| Compound | Symmetry | Case | Theory | Lattice thermal conductivity along the a axis [W/m·K] | b-axis lattice thermal conductivity [W/m·K] | κ_L,c [W/m·K] | measured |
|---|---|---|---|---|---|---|---|
| bismuth orthovanadate (BiVO4) | Pbcn | T/K = 300 | r2SCAN | 1.5 | 0.84 | 1.7 | BiVO4 (C2/c): thermal conductivity 1.74 W/(m K) (polycrystal, 96% dense, 295 K, laser flash diffusivity with DSC heat capacity) |
| NiFe2P2O8 | P2_1/c | T/K = 300 | r2SCAN+U | 5.7 | 7.6 | 5.3 | - |